Computed values

* Cs2KMoBr6 (Fm-3m): HSE06 formation enthalpy -1.56 eV/atom
* Zr2Se3Te (C2/m), 2D slab, 1-layer-thick film: vdW-DF-C09 (remark: doubtful: it includes the strain energy of another functional's geometry) formation enthalpy -1.19 eV/atom
* TaNb2Ge2 (P4/mbm): MS0 (remark: doubtful: it includes the strain energy of another functional's geometry) formation enthalpy -0.48 eV/atom
* Fe8Co (I4/mmm): r2SCAN (remark: doubtful: it includes the strain energy of another functional's geometry) formation enthalpy -0.04 eV/atom
* Ba2PtSi (R3m): r2SCAN formation enthalpy -0.76 eV/atom
* Hf2Ta2AlC3 (P6_3/mmc): PET-OMAD-S (machine-learned potential) formation enthalpy -0.80 eV/atom
* Sr2AlInBi4 (Pmma): r2SCAN formation enthalpy -0.40 eV/atom
* CsAlTe2 (C2/c): MS2 (remark: doubtful: it includes the strain energy of another functional's geometry) formation enthalpy -0.91 eV/atom
* PtAgCu2 (P4/mmm): PET-OMat-S (machine-learned potential) formation enthalpy -0.06 eV/atom
* Bi4Sb2S2Te7 (P1): LDA (remark: doubtful: it includes the strain energy of another functional's geometry) formation enthalpy -0.21 eV/atom
* AlGa4NP4 (P1): HSE06 formation enthalpy -0.52 eV/atom
* Mg2Pt3Pd8 (P-1): PET-MAD-S 1.6 (machine-learned potential) formation enthalpy -0.34 eV/atom
* Zr4NbZn3 (P4/mmm): r2SCAN formation enthalpy -0.21 eV/atom
* RhPtGe (F-43m): PBEsol formation enthalpy -0.47 eV/atom
* MgTe (P4_2/mnm): PBEsol formation enthalpy -0.79 eV/atom [lab value: MgTe (P63mc): formation enthalpy -208 kJ/mol (powder, tabulated experimental enthalpy)]
* Hf2NiC (Cmcm): MACE-MPA-0 (machine-learned potential) formation enthalpy -0.72 eV/atom